Simulation summary

According to r2SCAN, Mg₂NiCo₂Se₅ [P4̄m2, No. 115] has a maximum local magnetic moment of 2.29 Bohr magnetons, a magnetic polarization J of 0.00 T and an energy advantage of parallel spin alignment over the best alternative arrangement of -137 meV per magnetic atom.
According to r2SCAN, TiMn₂Be [Fm3̄m, No. 225] has a maximum local magnetic moment of 2.62 Bohr magnetons, a magnetic polarization J of 0.92 T and an absolute DOS spin polarization at E_F of 72 %.
At the r2SCAN level, Sc2Ni6B [Fm-3m] (remark: the magnetic order is undecided) shows a maximum local magnetic moment of 0.15 Bohr magnetons, a magnetic polarization J of 0.09 T, an absolute DOS spin polarization at E_F of 48 % and an energy advantage of parallel spin alignment over the best alternative arrangement of 3 meV per magnetic atom.
At the r²SCAN+U level, CsMnCl3 [R-3m] shows a maximum local magnetic moment of 4.49 Bohr magnetons, a magnetic polarization J of 0.00 T and an energy advantage of parallel spin alignment over the best alternative arrangement of -24 meV per magnetic atom.
According to r2SCAN, MnCo₄SiB₂ [I4/mcm, No. 140] has a maximum local magnetic moment of 2.93 Bohr magnetons, a magnetic polarization J of 0.00 T, an absolute DOS spin polarization at E_F of 0.0 % and an energy advantage of parallel spin alignment over the best alternative arrangement of -14 meV per magnetic atom.
At the r2SCAN level, Co5Si2 [R-3m] shows a maximum local magnetic moment of 1.87 Bohr magnetons, a magnetic polarization J of 1.02 T, an absolute DOS spin polarization at E_F of 47 % and an energy advantage of parallel spin alignment over the best alternative arrangement of 80 meV per magnetic atom.
According to r2SCAN, KCuCoS₂ [I4̄m2, No. 119] (remark: the magnetic order is undecided) has a maximum local magnetic moment of 2.16 Bohr magnetons and a magnetic polarization J of 0.00 T.
At the r2SCAN level, NdMn₂Si₂ [I4/mmm, No. 139] (remark: 4f moments left out) shows a maximum local magnetic moment of 3.42 Bohr magnetons, a magnetic polarization J of 0.00 T, an absolute DOS spin polarization at E_F of 0.0 % and an energy advantage of parallel spin alignment over the best alternative arrangement of -82 meV per magnetic atom. In experiments on it, the ordered moment is 2.83 μB (for Nd, 1.6 K, neutron diffraction) and the saturation moment per atom is 1.03 μB (ThCr2Si2 type, powder, 4.2 K, at 20 kOe, Faraday method).